Calculated properties

molybdenum (Mo) was studied in PBEsol+SOC, where its average volume per atom equals 15 Å³ per atom. Measurements on Mo (Im-3m) find a volume of 15.57 Å³/atom (diffraction).
Within DFT-PBEsol, orthorhombic ordered Cd$_{0.5}$Hg$_{0.25}$Zn$_{0.25}$Se in Ima2, No. 46 is found to have an average volume per atom of 27 Å³ per atom.
Within PET-OMat-S+D3(BJ) (machine-learned potential), tetragonal La$_2$TiN$_2$Se$_2$ in I4/mmm, No. 139 is found to have an average volume per atom of 18 Å³ per atom.
tetragonal LiCa$_2$RuO$_6$ in I4/m, No. 87 was studied in DFT-r2SCAN, where its average volume per atom equals 11 Å³ per atom.
Within DFT-r2SCAN, tetragonal Sc$_5$In$_4$Ge in P4/mmm, No. 123 ((110)-plane biaxial strain: +1.5%) is found to have an average volume per atom of 22 Å³ per atom.
triclinic Sb$_2$S$_7$ in P$\bar{1}$, No. 2 ((001)-plane biaxial strain: -3%) was studied in PET-MAD-S 1.6+D3(BJ) (machine-learned potential), where its average volume per atom equals 25 Å³ per atom.
monoclinic Ni$_3$AuSn$_2$Sb in Cm, No. 8 ((001)-plane biaxial strain: +3%) was studied in DFT-r2SCAN, where its average volume per atom equals 18 Å³ per atom.
monoclinic CoFe$_2$Se$_4$ in C2/m, No. 12 was studied in PET-OMat-S (machine-learned potential), where its average volume per atom equals 16 Å³ per atom.
Mn<sub>2</sub>YC<sub>2</sub> in #139 (spin-restricted) was studied in DFT-r2SCAN, where its average volume per atom equals 11 Å³ per atom.
NbIr in P4/mmm (-1% uniaxial strain along [001]) was studied in DFT (LDA), where its average volume per atom equals 15 Å³ per atom. In experiments on unstrained NbIr (P4/mmm), the volume is 15.67 Å³/atom (diffraction).
Zr3NiO in Cmcm was studied in DFT-PBEsol, where its average volume per atom equals 16 Å³ per atom.
Within vdW-DF2, potassium chloride (KCl) is found to have an average volume per atom of 32 Å³ per atom. As measured, KCl (Fm-3m) has a volume of 30.94 Å³/atom (diffraction).
Within DFT-PBEsol, tetragonal V$_8$W in I4/mmm, No. 139 is found to have an average volume per atom of 13 Å³ per atom.
tetragonal Pt$_8$Cu in I4/mmm, No. 139 was studied in GFN1-xTB (tight binding), where its average volume per atom equals 17 Å³ per atom.
Within r2SCAN+D4, monoclinic C$_2$H$_6$Zn in P2$_1$/c, No. 14 (pressure: 4 GPa) is found to have an average volume per atom of 8 Å³ per atom.
orthorhombic Ba$_3$ZrTi$_2$O$_9$ in Pmm2, No. 25 ((010)-plane biaxial strain: +1%) was studied in rigid-ion Morse (force field) (remark: doubtful), where its average volume per atom equals 14 Å³ per atom.
rhombohedral ScAsSeTe$_2$ in R$\bar{3}$m, No. 166 was studied in r2SCAN+D3(BJ), where its average volume per atom equals 27 Å³ per atom.
Within DFT-HSE06, tetragonal magnesium indium selenide (MgIn$_2$Se$_4$) in P$\bar{4}$2m, No. 111 is found to have an average volume per atom of 29 Å³ per atom.
Within DFT-r2SCAN, monoclinic PbHgSeTe in P2/m, No. 10 is found to have an average volume per atom of 29 Å³ per atom.
γ-silicon nitride (+1.6% strain applied along the [110] axis) was studied in PET-OMAD-S (machine-learned potential), where its average volume per atom equals 8 Å³ per atom. Measurements on unstrained Si3N4 (P63/m) find a volume of 10.39 Å³/atom (200 K, diffraction).
Within rev-vdW-DF2, Cu3GeTe2 in P63/mmc is found to have an average volume per atom of 20 Å³ per atom.
Within DFT-r2SCAN, tetragonal La$_2$Bi in I4/mmm, No. 139 is found to have an average volume per atom of 34 Å³ per atom.
Within DFT-PBEsol, cubic ordered RuSi$_{0.5}$Ge$_{0.5}$ in Fm$\bar{3}$m, No. 225 is found to have an average volume per atom of 13 Å³ per atom.
Within DFT-PBEsol, NiAg5 in Cmmm is found to have an average volume per atom of 16 Å³ per atom.